{"compound": "C7H9ClN4O2", "space_group": "P-1", "method": "r2SCAN+rVV10", "volume per atom [Å^3/atom]": 9.3, "observed": "volume 9.88 Å³/atom (120 K, diffraction)"}
{"compound": "Ba2AcPaAs4", "space_group": "P2/m", "method": "r2SCAN+rVV10", "per-atom electron population of the occupied Pa(5f) states": 1.6, "band center ε_5f − E_VBM of occupied Pa states [eV]": -0.98, "per-atom electron population of the occupied As(4s) states": 1.6, "band center ε_4s − E_VBM of occupied As states [eV]": -9.47, "per-atom electron population of the occupied As(4p) states": 4.1, "band center ε_4p − E_VBM of occupied As states [eV]": -1.53}
{"compound": "PdPt3Al4", "space_group": "R3", "method": "DFT-r2SCAN", "N(E_F) including spin-orbit coupling [per eV per atom]": 0.17}
{"compound": "Sr3Pd4Al4", "space_group": "Immm", "method": "DFT-r2SCAN", "width of the hyperbolic region [eV]": 0.00, "average imaginary part of the interband relative permittivity (800–2500 nm)": 32}
{"compound": "MgZrIn2", "space_group": "P4/mmm", "method": "DFT-r2SCAN", "incompressibility [GPa]": 80}
{"compound": "TmAu2", "space_group": "I4/mmm", "method": "DFT-r2SCAN", "N(E_F) including spin-orbit coupling [per eV per atom]": 0.32}
{"compound": "Ac(SeO3)Cl", "space_group": "Pnma", "method": "DFT-r2SCAN", "per-atom electron population of the occupied Ac(6d) states": 1.1, "band center ε_6d − E_VBM of occupied Ac states [eV]": -2.40, "per-atom electron population of the occupied Ac(5f) states": 0.4, "band center ε_5f − E_VBM of occupied Ac states [eV]": -1.82, "per-atom electron population of the occupied Se(4p) states": 2.1, "band center ε_4p − E_VBM of occupied Se states [eV]": -4.38}
{"compound": "GdDyS2Cl2", "space_group": "Pmm2", "method": "r2SCAN+rVV10 shifted to the HSE06 gap", "remark": "4f levels left out", "E_onset (direct absorption, α = 1/μm) [eV]": 3.91, "computed absorption threshold measured from the band-gap energy [eV]": 0.12, "E_onset (direct absorption, α = 10/μm) [eV]": 4.25, "α_dir(589 nm) [per μm]": 0.00, "η_max of an ideal 0.5 μm thick solar cell (direct transitions only) [%]": 0.1}
{"compound": "Tl2Ni3PtS6", "space_group": "P-3m1", "method": "DFT-r2SCAN", "density-of-states mass of conduction electrons [m_e]": 1.0, "conduction band effective density of states N_c at 300 K [cm^-3]": 2.6e+19, "energy distance from the lowest conduction band to the next [eV]": 0.73, "effective mass of holes [m_e]": 0.97, "hole density-of-states effective mass [m_e]": 3.0, "VB effective density of states at 300 K [cm^-3]": 1.3e+20}
{"compound": "Bi3As", "space_group": "R3m", "method": "r2SCAN+rVV10", "C_abs/V of a small sphere in water (400–700 nm) [μm²/μm³]": 7.2, "C_abs/V of a small sphere in water (700–1350 nm) [μm²/μm³]": 2.2}
{"compound": "MnHCl4", "space_group": "C2/c", "method": "DFT-HSE06", "computed electronic band gap [eV]": 1.69}
{"compound": "Ti4ZnAl11", "space_group": "P4mm", "method": "DFT-r2SCAN", "computed electronic band gap [eV]": 0.00}